Pt7Ni2 [No. 162], AFM, alternating (11-20) planes / DFT-r2SCAN / calculated band gap 0.00 eV
BeAs2 [No. 15], at a pressure of 12 GPa / DFT-HSE06 / calculated band gap 0.92 eV
NpCo2Ge2 [No. 139] / HSE12s / calculated band gap 0.00 eV
W3Ru2 [R-3m] / DFT-HSE06 / calculated band gap 0.00 eV
La4IrRh3Au2 [Cm], +0.75% uniaxial strain along [100] / DFT-HSE06 / calculated band gap 0.00 eV
WMoS2Se2 [No. 160] / DFT (LDA) / calculated band gap 0.80 eV; vs experiment: WMoS2Se2 (alloy, P63/mmc): optical gap 1.74 eV (nanostructure, UV-Vis absorbance)
CaEuMg4Cu4 [No. 2] / DFT-HSE06 / calculated band gap 0.00 eV
La3Pd4Ga4 [Immm], on the lattice of La3Pd4Si4 / DFT-r2SCAN / calculated band gap 0.00 eV
Sc6IrTeSe [No. 190] / DFT-PBEsol / calculated band gap 0.00 eV
r-TiAl2, at a pressure of 10 GPa / LAK / calculated band gap 0.00 eV
MgHgS2 [No. 156] / HSEsol / calculated band gap 1.69 eV
MgAg2SnS4 [No. 111] / evGW@r2SCAN / calculated band gap 1.99 eV
In6Al3GaP10 [No. 6] / DFT-HSE06 / calculated band gap 1.90 eV
Ga2TeSe [No. 187], ordering with P-6m2 symmetry, 33% of pairs unlike / r2SCANh / calculated band gap 1.13 eV; vs experiment: GaTe0.5Se0.5 (alloy, monoclinic, C2/m): band gap 1.8 eV (nanostructure, photoluminescence)
TlPtBiO6 [P312], +1.6% biaxial strain in the (10-10) plane / DFT-HSE06 (remark: doubtful) / calculated band gap 0.60 eV
LaBrClI [No. 2] / DFT-HSE06 / calculated band gap 3.99 eV
BaSrAgBi [F-43m] / DFT-HSE06 / calculated band gap 0.26 eV
BN [No. 42] / r2SCAN+rVV10 / calculated band gap 3.86 eV; vs experiment: BN (phase not stated): band gap 6.4 eV (300 K, indirect)
VZnGa [P63/mmc], at 6 GPa / PBEsol+D3(BJ)-ATM / calculated band gap 0.00 eV
Ti6NbAl5 [No. 65] / r2SCAN+rVV10+SOC / calculated band gap 0.00 eV
PAs3Te6 [P21/m] / HSEsol / calculated band gap 0.29 eV
Cd2Be4Se3S3 [No. 1] / DFT-r2SCAN / calculated band gap 3.09 eV
Y4Bi2Se9 [P-1] / HSE06+D3(BJ) / calculated band gap 2.34 eV
IrMn [No. 123], (001) in-plane biaxial strain of +1.5%, no out-of-plane cell relaxation / DFT (LDA) / calculated band gap 0.00 eV